Calculations on CeAgSi (space group P63mc) with r2SCAN meta-GGA yield a largest atomic moment of 1.00 μB, a magnetisation of 0.17 T, a size of the spin polarisation at Fermi level of 60 % and a lead of parallel spins over the best other order of 0.0 meV per magnetic atom.

Calculations on KFe2F5 (space group I4/mmm) with r2SCAN+U yield a largest atomic moment of 3.40 μB, a magnetisation of 0.00 T and a lead of parallel spins over the best other order of -31.6 meV per magnetic atom.

With GGA-PBE, we obtain for MnNi2Cu (space group P4/mmm) a largest atomic moment of 3.33 μB, a magnetisation of 1.08 T, a size of the spin polarisation at Fermi level of 46 % and a lead of parallel spins over the best other order of 102 meV per magnetic atom.

Calculations on V4FeIrSi2 (space group Pm) with r2SCAN meta-GGA yield a largest atomic moment of 2.03 μB, a magnetisation of 0.16 T and a size of the spin polarisation at Fermi level of 4 %.

With r2SCAN meta-GGA, we obtain for K2MnF4 (space group I4/mmm) a largest atomic moment of 4.18 μB, a magnetisation of 0.00 T and a lead of parallel spins over the best other order of -39 meV per magnetic atom. When it is measured, the ordered moment is 4.5 μB (tetragonal, for Mn, neutron diffraction).

Calculations on VMoO5 (space group P4/n) with r2SCAN+U yield a largest atomic moment of 0.66 μB, a magnetisation of 0.00 T and a lead of parallel spins over the best other order of -12.9 meV per magnetic atom. As measured, it has an ordered moment of 0.41 μB (for V, 2 K, neutron powder diffraction).

Calculations on BaYFe2O5 (space group P4/mmm) with GGA-PBE yield a largest atomic moment of 3.21 μB, a magnetisation of 0.00 T, a size of the spin polarisation at Fermi level of 0.0 % and a lead of parallel spins over the best other order of -95 meV per magnetic atom.

With r2SCAN meta-GGA, we obtain for EuAu4Si2 (space group Cmmm) a largest atomic moment of 6.75 μB, a magnetisation of 0.00 T, a size of the spin polarisation at Fermi level of 0.0 % and a lead of parallel spins over the best other order of -6 meV per magnetic atom.

With GGA-PBE, we obtain for LaFe3Si2 (space group Imma) a largest atomic moment of 1.42 μB, a magnetisation of 0.40 T, a size of the spin polarisation at Fermi level of 79 % and a lead of parallel spins over the best other order of 9 meV per magnetic atom.

Calculations on Rb4Ti3F12 (space group I4/mmm) with r2SCAN+U (remark: the magnetic order is undecided) yield a largest atomic moment of 1.00 μB, a magnetisation of 0.08 T, a size of the spin polarisation at Fermi level of 99 % and a lead of parallel spins over the best other order of -5.2 meV per magnetic atom.

Calculations on KNiCoF6 (space group Cccm) with r2SCAN+U yield a largest atomic moment of 3.09 μB, a magnetisation of 0.00 T and a lead of parallel spins over the best other order of -136 meV per magnetic atom.

Calculations on Mn3CrO8 (space group P1) with r2SCAN+U yield a largest atomic moment of 2.64 μB, a magnetisation of 0.00 T and a lead of parallel spins over the best other order of -10 meV per magnetic atom.

With r2SCAN meta-GGA, we obtain for U2NiP (space group Pnma) a largest atomic moment of 2.22 μB, a magnetisation of 0.00 T, a size of the spin polarisation at Fermi level of 0.0 % and a lead of parallel spins over the best other order of -35 meV per magnetic atom.

Calculations on SrMn3CuAs3 (space group Pmm2) with r2SCAN meta-GGA yield a largest atomic moment of 4.07 μB, a magnetisation of 0.36 T, a size of the spin polarisation at Fermi level of 18 % and a lead of parallel spins over the best other order of -285.7 meV per magnetic atom.

With r2SCAN meta-GGA, we obtain for YRh2O6 (space group P-31m) (remark: the magnetic order is undecided) a largest atomic moment of 0.68 μB, a magnetisation of 0.00 T and a lead of parallel spins over the best other order of -1 meV per magnetic atom.

Calculations on VTcF6 (space group Fm-3m) with r2SCAN+U yield a largest atomic moment of 2.09 μB, a magnetisation of 0.00 T and a lead of parallel spins over the best other order of -234 meV per magnetic atom.

Calculations on KCr2Si2O8 (space group Cm) with r2SCAN meta-GGA (remark: the magnetic order is undecided) yield a largest atomic moment of 2.10 μB, a magnetisation of 0.45 T and a lead of parallel spins over the best other order of 0.1 meV per magnetic atom.

With r2SCAN+U+rVV10, we obtain for Ca2Mn2AsBr5 (space group P-3m1) a largest atomic moment of 4.25 μB, a magnetisation of 0.00 T and a lead of parallel spins over the best other order of -227 meV per magnetic atom.

With r2SCAN+U, we obtain for La2ZnNiO5 (space group Ima2) a largest atomic moment of 1.62 μB, a magnetisation of 0.00 T and a lead of parallel spins over the best other order of -7 meV per magnetic atom.

With GGA-PBE, we obtain for CrBO3 (space group Pnma) a largest atomic moment of 2.36 μB, a magnetisation of 0.00 T and a lead of parallel spins over the best other order of -8 meV per magnetic atom.

With r2SCAN+rVV10, we obtain for Eu3SnTeI6 (space group R3m) a largest atomic moment of 6.93 μB, a magnetisation of 0.56 T and a lead of parallel spins over the best other order of 2 meV per magnetic atom.

With r2SCAN+rVV10, we obtain for BaFe2As2 (space group I4/mmm) a largest atomic moment of 2.88 μB, a magnetisation of 0.00 T and a lead of parallel spins over the best other order of -271 meV per magnetic atom. As measured, it has an ordered moment of 0.87 μB (for Fe).

With r2SCAN+U, we obtain for Rb3Fe2O6 (space group Pm) a largest atomic moment of 3.06 μB, a magnetisation of 0.06 T and a lead of parallel spins over the best other order of -29 meV per magnetic atom.

Calculations on MnTaN2 (space group Cmcm) with r2SCAN meta-GGA yield a largest atomic moment of 3.35 μB, a magnetisation of 0.00 T, a size of the spin polarisation at Fermi level of 0.0 % and a lead of parallel spins over the best other order of -6 meV per magnetic atom.